{"formula": "Y2BiTe", "sg": "P4/mmm", "xc": "r2SCAN", "density [g/cm³]": 7.018, "mean distance to the nearest neighbour [Å]": 3.119}
{"formula": "Ba₂GeSe₂S₂", "sg": "P2₁/m", "xc": "HSE06", "density [g/cm³]": 4.519, "mean distance to the nearest neighbour [Å]": 2.518, "lattice constant a [Å]": 6.881, "lattice constant b [Å]": 7.112, "lattice constant c [Å]": 9.036, "β of the conventional cell [°]": 108.9}
{"formula": "Au₂SiSe₃", "sg": "Cc", "xc": "PBEsol", "density [g/cm³]": 7.934, "mean distance to the nearest neighbour [Å]": 2.365, "lattice constant a [Å]": 6.743, "lattice constant b [Å]": 12.61, "lattice constant c [Å]": 6.505, "β of the conventional cell [°]": 93.84}
{"formula": "Ce₂S₂Cl₅", "sg": "Cmmm", "xc": "PBEsol", "density [g/cm³]": 2.866, "mean distance to the nearest neighbour [Å]": 2.680, "lattice constant a [Å]": 8.398, "lattice constant b [Å]": 13.71, "lattice constant c [Å]": 5.253, "mean distance from the S site to its 2 nearest neighbours [Å]": 2.629}
{"formula": "C14H14N4Se6", "sg": "P-1", "xc": "r2SCAN+D3(BJ)", "density [g/cm³]": 2.794, "mean distance to the nearest neighbour [Å]": 1.236, "lattice constant a [Å]": 3.102, "lattice constant b [Å]": 9.751, "lattice constant c [Å]": 14.19, "mean distance from the Se site to its first shell of neighbours [Å]": 1.879}
{"formula": "Ti₂CoPtSi₂", "sg": "R3m", "xc": "r2SCAN", "density [g/cm³]": 7.107, "mean distance to the nearest neighbour [Å]": 2.403, "lattice constant a [Å]": 4.007, "lattice constant c [Å]": 20.46, "mean distance from the Pt site to its 7 nearest neighbours [Å]": 2.511}
{"formula": "Sr4In2Cu6Sn3Ge5", "sg": "Fmm2", "xc": "r2SCAN", "density [g/cm³]": 6.612, "mean distance to the nearest neighbour [Å]": 2.709, "lattice constant a [Å]": 8.634, "lattice constant b [Å]": 8.718, "lattice constant c [Å]": 22.43, "mean distance from the Cu site to its first shell of neighbours [Å]": 2.670}
{"formula": "V₂Ir₃Zn", "sg": "P4/mmm", "xc": "PBEsol", "density [g/cm³]": 15.23, "mean distance to the nearest neighbour [Å]": 2.599, "lattice constant a [Å]": 2.776, "lattice constant c [Å]": 10.53, "mean distance from the V site to its 12 nearest neighbours [Å]": 2.668}
{"formula": "Ba3SrZn3Br14", "sg": "P31m", "xc": "r2SCAN", "density [g/cm³]": 4.705, "mean distance to the nearest neighbour [Å]": 2.740, "lattice constant a [Å]": 9.214, "lattice constant c [Å]": 8.711, "mean distance from the Br site to its first shell of neighbours [Å]": 2.889}
{"formula": "CaMg₃La₂Ir₄", "sg": "C222", "xc": "r2SCAN", "density [g/cm³]": 8.913, "mean distance to the nearest neighbour [Å]": 2.735, "lattice constant a [Å]": 5.973, "lattice constant b [Å]": 12.08, "lattice constant c [Å]": 5.987, "mean distance from the Ir site to its 9 nearest neighbours [Å]": 2.945}
{"formula": "Cu₂Cr₃VS₈", "sg": "R3̄m", "xc": "r2SCAN", "density [g/cm³]": 4.107, "mean distance to the nearest neighbour [Å]": 2.291, "lattice constant a [Å]": 6.998, "lattice constant c [Å]": 16.89, "mean distance from the V site to its 6 nearest neighbours [Å]": 2.388}
{"formula": "MnNiCu₅", "sg": "Cm", "xc": "PBEsol", "remark": "not the ground state", "density [g/cm³]": 8.976, "mean distance to the nearest neighbour [Å]": 2.489, "lattice constant a [Å]": 8.375, "lattice constant b [Å]": 2.550, "lattice constant c [Å]": 7.503, "β of the conventional cell [°]": 95.19}
{"formula": "Be2Hg2ZnTe5", "sg": "I-4m2", "xc": "PBEsol", "density [g/cm³]": 6.677, "mean distance to the nearest neighbour [Å]": 2.587, "lattice constant a [Å]": 4.247, "lattice constant c [Å]": 30.95, "mean distance from the Be site to its 4 nearest neighbours [Å]": 2.487}
{"formula": "Li₂CdSTe", "sg": "P3m1", "xc": "PBEsol", "density [g/cm³]": 4.380, "mean distance to the nearest neighbour [Å]": 2.606, "lattice constant a [Å]": 4.269, "lattice constant c [Å]": 6.869, "mean distance from the Li site to its first shell of neighbours [Å]": 2.831}
{"formula": "LuAgO₂", "sg": "P6₃/mmc", "xc": "PBEsol", "density [g/cm³]": 8.482, "mean distance to the nearest neighbour [Å]": 2.086, "lattice constant a [Å]": 3.398, "lattice constant c [Å]": 12.33, "mean distance from the Ag site to its 2 nearest neighbours [Å]": 2.041}
{"formula": "VNi₃AlGa", "sg": "P4mm", "xc": "PBEsol", "density [g/cm³]": 7.642, "mean distance to the nearest neighbour [Å]": 2.489, "lattice constant a [Å]": 2.679, "lattice constant c [Å]": 9.800, "mean distance from the V site to its 12 nearest neighbours [Å]": 2.584}
{"formula": "Sn3CdS2Se2", "sg": "R-3m", "xc": "r2SCAN", "density [g/cm³]": 5.773, "mean distance to the nearest neighbour [Å]": 2.896, "lattice constant a [Å]": 4.133, "lattice constant c [Å]": 40.29, "mean distance from the Sn site to its 6 nearest neighbours [Å]": 2.960}
{"formula": "Li₅SbO₅", "sg": "C2/m", "xc": "HSE06", "density [g/cm³]": 3.698, "mean distance to the nearest neighbour [Å]": 1.963, "lattice constant a [Å]": 9.690, "lattice constant b [Å]": 3.999, "lattice constant c [Å]": 5.793, "β of the conventional cell [°]": 108.9, "lab value": "a = 9.724, b = 3.984, c = 5.792 Å (powder neutron diffraction, on the paper's own axes)"}
{"formula": "MnCoB₂", "sg": "Pmc2₁", "xc": "PBEsol", "density [g/cm³]": 7.199, "mean distance to the nearest neighbour [Å]": 1.955, "lattice constant a [Å]": 2.998, "lattice constant b [Å]": 3.952, "lattice constant c [Å]": 5.276, "mean distance from the Mn site to its 7 nearest neighbours [Å]": 2.129}
{"formula": "HfTa₄MoSi₄", "sg": "P4/m", "xc": "r2SCAN", "density [g/cm³]": 11.74, "mean distance to the nearest neighbour [Å]": 2.536, "lattice constant a [Å]": 6.705, "lattice constant c [Å]": 3.496, "mean distance from the Ta site to its 6 nearest neighbours [Å]": 2.644}
{"formula": "Nb₄CN₃", "sg": "Cmmm", "xc": "r2SCAN", "density [g/cm³]": 8.096, "mean distance to the nearest neighbour [Å]": 2.181, "lattice constant a [Å]": 6.280, "lattice constant b [Å]": 8.870, "lattice constant c [Å]": 3.135, "mean distance from the Nb site to its 6 nearest neighbours [Å]": 2.219}
{"formula": "TiNbCo₂Cu", "sg": "P4₂/mnm", "xc": "r2SCAN", "density [g/cm³]": 7.959, "mean distance to the nearest neighbour [Å]": 2.445, "lattice constant a [Å]": 6.793, "lattice constant c [Å]": 5.828}
{"formula": "grattarolaite (Fe₃PO₇)", "xc": "r2SCAN", "remark": "not the ground state", "density [g/cm³]": 3.999, "mean distance to the nearest neighbour [Å]": 1.737, "lattice constant a [Å]": 8.042, "lattice constant c [Å]": 6.905, "mean distance from the Fe site to its 5 nearest neighbours [Å]": 1.977, "lab value": "density = 4.06 g/cm³ (single crystal, 298 K, X-ray diffraction), a = 8.006, c = 6.863 Å (rhombohedral, hexagonal setting, 300 K, powder X-ray diffraction)"}
{"formula": "iron tungstate", "sg": "P1̄", "xc": "r2SCAN", "density [g/cm³]": 7.645, "mean distance to the nearest neighbour [Å]": 1.894, "lattice constant a [Å]": 4.678, "lattice constant b [Å]": 4.959, "lattice constant c [Å]": 5.686, "mean distance from the Fe site to its 4 nearest neighbours [Å]": 2.075, "lab value": "FeWO4 (P2/c): density = 7.5 g/cm³"}